Computed values

trigonal ordered MoS₀.₂₅Se₁.₇₅ (P3m1), biaxial ε∥ = +1%, (0001) plane
functional: PBE+D3(BJ)
calculated Eg^dir: 0.890 eV

trigonal Se (elemental selenium) (P3₁21), external pressure of 1.5 GPa
functional: WC
calculated bandgap: 0.2 eV
experiment: Se (grey (trigonal), P3121) at ambient pressure: band gap = 1.8 eV

rhombohedral ordered Ge₁.₅Si₁.₅N₄ (R3), uniaxial strain ∥ [0001]: +1.5%, transverse dimensions constant
functional: PBEsol
calculated bandgap: 2.8 eV

tetragonal SrCaMoWO₈ (I4̄)
functional: HSE06@PBE
calculated Eg^dir: 5.527 eV

sinoite (disilicon dinitride oxide), +1% uniaxial strain parallel to [001]
functional: MS2
orientationally averaged effective hole mass (harmonic average): 2.328 m_e

paraelectric antimony sulphoiodide, -1.2% uniaxial strain parallel to [010]
functional: rev-vdW-DF2
electron effective mass m*: 0.33 m_e

SnSiGe2 (Pmm2)
functional: HSE06
remark: doubtful: so small a gap may close between the k-points
calculated bandgap: 0.1 eV

HfNbN2 (Cm), -1% biaxial strain in the (001) plane
functional: PBEsol
mean atomic volume: 11 Å³/atom

monoclinic TiHfCN (Cm), +0.75% uniaxial strain parallel to [010]
functional: PBEsol
calculated bandgap: 0.0 eV

trigonal WMoSTe₃ (P3m1), (0001) biaxial strain, ε∥ = +2%, ε⊥ = 0
functional: rev-vdW-DF2
lowest optical phonon frequency at Γ (imaginary shown as negative): 22.71 cm⁻¹

rhombohedral BaMnO₃ (barium manganese trioxide) (R3m), biaxial ε∥ = +3%, (0001) plane
functional: PBEsol
highest spin moment of any atom: 2.552 Bohr magnetons
total energy per atom referenced to zero strain: 17.04 meV/atom
mean in-plane stress σ∥ (positive = tensile): 7.215 GPa
experiment: unstrained BaMnO3 (P63/mmc): ordered moment = 1.31 μB (for Mn, 1.7 K, neutron powder diffraction)

dhcp aluminium (P6₃/mmc)
functional: EAM (force field)
remark: without LO-TO splitting
top zone-centre optical mode: 284 cm⁻¹

HfTiSi2O8 (Pmmm), -4.5% biaxial strain in the (010) plane
functional: GLLB-SC
orientationally averaged effective hole mass (harmonic average): 2.393 m_e

monoclinic MgGeTe₃ (Pm)
functional: rev-vdW-DF2
shortest Te–neighbor distance in the first coordination shell: 2.785 Å
longest Te bond length in the first coordination shell: 3.174 Å

WIrO4 (Cmmm)
functional: PW91
D(E) averaged from about 0.2 eV below to about 0.2 eV above EF: 0.291 states/eV per atom

MnFe2Co2Ni7 (Amm2), -3.6% biaxial strain in the (001) plane
functional: PBE
calculated bandgap: 0.0 eV